Np3S5 (Pnma): theory against experiment

Volume. In the lab it is 21.89 Å³/atom (100 K, diffraction). Calculations give 22.45 Å³/atom with r2SCAN meta-GGA.